First-principles data

Task: estimate the rev-vdW-DF2 result for orthorhombic AlB3N4 in Pmm2, No. 25.
Answer: volume 10 Å³/atom

Task: estimate the GFN1-xTB (tight binding) result for orthorhombic GeSiC in Imm2, No. 44.
Answer: volume 15 Å³/atom

Q: What does PET-MAD-S 1.6 (machine-learned potential) give for PtPdF8 in C2 (+0.5% uniaxial strain along [100])?
A: The volume is 13 Å³/atom.

Task: estimate the PBE+D3(BJ) result for hexagonal SbVSe4 in P-6m2, No. 187 (under biaxial strain of +2% in the (0001) plane).
Answer: volume 23 Å³/atom

Q: What does rigid-ion Morse (force field) give for tetragonal BaSrCu4O4 in I-4m2, No. 119 (remark: doubtful: it relaxed to a cell whose proportions differ from the given one's by over 8%)?
A: The volume is 15 Å³/atom.

Q: What does DFT-LDA give for trigonal Cr2Ti2C3Si in P3m1, No. 156?
A: The volume is 10 Å³/atom.

When SrMgF4 (P21) is measured, the volume is 13.20 Å³/atom (150 K, diffraction).
Q: What does GGA-PBE give for orthorhombic SrMgF4 in Cmc21, No. 36?
A: The volume is 14 Å³/atom.

Task: estimate the GGA-PBEsol result for CoRuSn4 in P4/mmm.
Answer: volume 20 Å³/atom

Q: What does r²SCAN give for orthorhombic Ti4InAl3 in Cmmm, No. 65?
A: The volume is 17 Å³/atom.

Experiment gives unstrained CuAlSe2 (I-42d) a volume of 21.54 Å³/atom (diffraction).
Q: What does GGA-PBE give for chalcopyrite CuAlSe2 (under biaxial strain of -1.5% in the (001) plane)?
A: The volume is 22 Å³/atom.

Task: estimate the GGA-PBE result for Sc3GaN4 in R-3m.
Answer: volume 11 Å³/atom

Task: estimate the r²SCAN result for tetragonal LaYLu2O6 in P4/mmm, No. 123.
Answer: volume 15 Å³/atom